Computed values

When C5H14ClN3 (P21/c) at ambient pressure is measured, the volume is 8.96 Å³/atom (143 K, diffraction). Within vdW-DF3-opt2, C5H14ClN3 in P21/c (at 8 GPa) (remark: doubtful: the cell isn't fully relaxed) is found to have an average volume per atom of 7 A^3/atom.
Within B3PW91, C8H6F3NO in P-1 is found to have a calculated band gap of 5.0 eV.
tetradymite-type Bi2Se2Te (+3.6% uniaxial strain along [0001], other dimensions held) was studied in LDA, where its optical transition energy (median) equals 2.233 eV and its hole eff. mass (directional harmonic avg.) equals 0.759 mₑ.
Within r2SCAN, lead magnesium selenide (Pb3MgSe4) in R-3m is found to have an average electron effective mass of 0.25 mₑ.
Within r2SCAN, AgCd2GaSe4 in Cm (+1% biaxial strain in the (010) plane) is found to have a strain energy of 1.089 meV atom⁻¹ and an average in-plane stress (tensile positive) of 0.742 GPa.
the W-Ru-Ir compound W2Ru5Ir in Amm2 was studied in HSE06, where its E_f equals -0.2 eV/atom.
Within PBEsol+D3(BJ), CaAg2Al in P63/mmc is found to have an electronic density of states near the Fermi level (within about 0.2 eV) of 0.401 states/eV per atom.
Within r2SCAN, Ti2Co4Al3 in P-3m1 is found to have an a of 4.155 angstrom, a cell length c of 7.695 angstrom, a ρ of 5.952 g/cm³ and an average nearest-neighbor distance of 2.438 angstrom.